Simulation summary

| Compound | Symmetry | Case | lab value | Functional | Remark | Result |
|---|---|---|---|---|---|---|
| Cu3AsS4 | #121 | - | Cu3AsS4 (phase not stated): shear modulus = 47.5 GPa (298 K, ultrasound), Young's modulus = 132 GPa (298 K) | PBEsol | - | density of states within about 0.2 eV of the Fermi energy 0.182 states/eV per atom; shear modulus (VRH average) 33.57 GPa; Hill Young's modulus EH 88.96 GPa; elastic stiffness c11 113.3 GPa; elastic stiffness c12 69.95 GPa; elastic stiffness c13 71.33 GPa |
| PdPt | #187 | - | - | RPA@r²SCAN | - | relative energy E_rel vs. the CuPt-type polymorph 77.09 meV per atom |
| LaAuZn2Ga | I-4m2 | - | - | rMS-RPBEl | - | density of states within about 0.2 eV of the Fermi energy 0.666 states/eV per atom |
| Cu4CdCaO6 | #25 | +3% isotropic strain within the (100) plane | - | r²SCAN | - | min. optical phonon freq. at Γ (imag. as negative) 70.89 1/cm |
| Zr3HfN4 | Pmm2 | - | - | AM05 | doubtful: it includes the strain energy of another functional's geometry | enthalpy of formation -2.01 eV atom⁻¹ |
| MnCo2Sn | Fm-3m | +3% biaxial strain in the (001) plane | unstrained MnCo2Sn (Fm-3m): volume = 13.57 Å³/atom (diffraction) | PBEsol | - | atomic volume 13.2 Å³ per atom |
| RhKSe2 | #160 | +1.5% isotropic strain within the (0001) plane | - | r²SCAN | - | atomic volume 23.4 Å³ per atom |
| BeK2GeTe4 | #82 | - | - | r²SCAN | - | directionally averaged hole effective mass (harmonic mean) 0.484 m0 |
| MnAl (manganese aluminum) | #221 | +1.6% isotropic strain within the (110) plane | - | HSE06 | - | calculated Eg 0.00 eV |
| Ni3SrSi2 | #191 | - | - | revTPSS | - | enthalpy of formation -0.51 eV atom⁻¹ |
| MgTeO4 | #82 | - | - | HSE06 | - | enthalpy of formation -1.44 eV atom⁻¹ |
| ZnMg3Cd2Te6 | #1 | - | - | PBEsol+D3 | - | atomic volume 32.2 Å³ per atom |
| In4AuPd2 | #12 | [010], [001] shear strain component = +4.5% | - | HSE06 | - | calculated Eg 0.00 eV |
| BaNi2Cd | R-3m | - | - | r²SCAN | - | unit cell dimension a 4.435 Å; length of lattice vector c 16.12 Å; theoretical density 6.661 g cm⁻³; mean nearest-neighbour distance 2.652 Å |
| K3Bi3Te2SSe3 | Cm | - | - | r²SCAN | doubtful | directionally averaged hole effective mass (harmonic mean) 0.815 m0 |
| Ti2Ge5C7 | R3m | -2.4% biaxial strain in the (0001) plane | - | r²SCAN | - | min. optical phonon freq. at Γ (imag. as negative) 48.52 1/cm; mean high-frequency relative permittivity 10.02; n∞ (orientational average) 3.166 |
| Mg2SrBa3As4 | #8 | - | - | PBEsol | - | directionally averaged hole effective mass (harmonic mean) 0.392 m0; largest normal-mode wavenumber at the simulation cell's Brillouin-zone center 265.7 1/cm; energy of mixing ΔE_mix (reference states: Ba2MgAs2 and Sr2MgAs2, both in space group Cmc21) -6.846 meV per atom |
| β-tin | - | +2% isotropic strain within the (110) plane | Sn (β-Sn, I41/amd): highest zone-centre phonon = 126.6 cm⁻¹ (Γ5 mode, zero-pressure value of fit to pressure data, Raman spectroscopy) | PET-OMAD-S (machine-learned potential) | without LO-TO splitting | top zone-centre optical mode 127 1/cm |
| Cu3Ca | #166 | - | - | PBEsol | - | min. optical phonon freq. at Γ (imag. as negative) 79.29 1/cm; ab-plane electron-phonon resistivity at 300 K 6.276 micro-ohm cm; e-ph resistivity at 300 K (I ∥ c) 22.26 micro-ohm cm; λep 0.306; electronic mean free path ℓ at 300 K 13.04 nm |
| In3AsS3 | #8 | - | - | r²SCAN+D4 | doubtful | εs 12.7 |
| zinc-blende BeS | F-43m | - | - | MACE-MPA-0 (machine-learned potential) | - | atomic volume 14.4 Å³ per atom |
| TiSe (titanium monoselenide) | #194 | uniaxial strain ∥ [0001]: +1% | - | PET-OMAD-S (machine-learned potential) | - | min. optical phonon freq. at Γ (imag. as negative) 174.8 1/cm |
| Pb2SbAsO4I2 | #38 | - | - | MACE-MPA-0+D3(BJ) (machine-learned potential) | - | Debye temperature from elastic constants 151.6 K |
| GaLaCa2N | #123 | - | - | HSE06 | - | calculated Eg 0.00 eV |